Computed values

Zr3Ta3Si2Ge [P-62m] by r²SCAN → volume 18.1 Å³ per atom
PdSe2 [Pa-3] by SevenNet-l3i5 (machine-learned potential) → volume 20.5 Å³ per atom; vs lab value: PdSe2 (Pbca): volume 21.20 Å³/atom (diffraction)
ordered Sn0.6Si0.1Ge0.3 [Imm2] by PET-OMAD-S (machine-learned potential) → volume 29.3 Å³ per atom
Mo3Co5 [Cmmm] by r²SCAN → volume 12.0 Å³ per atom
Ba4N2HBr [R-3m] by PET-OMAD-S (machine-learned potential) → volume 25.8 Å³ per atom
Na4NpO5 [I4/m] by HISS → volume 12.9 Å³ per atom; vs lab value: volume 13.10 Å³/atom (298 K, diffraction)
Cu2SnS3 [Cm] by GGA-PBEsol (remark: doubtful: it relaxed to a cell whose proportions differ from the given one's by over 8%) → volume 19.6 Å³ per atom; vs lab value: Cu2SnS3 (Cc): volume 20.11 Å³/atom (diffraction)
ordered Cd0.4Hg0.6Se0.4Te0.2S0.4 [Pm] by GGA-PBEsol → volume 28.4 Å³ per atom
ordered YbSb2O4Br0.5Cl0.5 [I4/mmm] by SevenNet-0 (machine-learned potential) → volume 15.8 Å³ per atom
CaPbCu2As2F2 [Imma] by HSE → volume 17.7 Å³ per atom
TaMoRuCo2Rh3 [Pm] by r²SCAN → volume 13.4 Å³ per atom
BaSrTiRuO6 [F-43m] by HSE → volume 12.2 Å³ per atom